compound & symmetry & method & theoretical smallest direct gap [eV] & expt. \\
\hline
ScVO4 & P2/c & r2SCAN+rVV10 & 2.449 & ScVO4 (I41/amd): optical gap = 3.49 eV (77 K, lowest band of the luminescence excitation spectrum) \\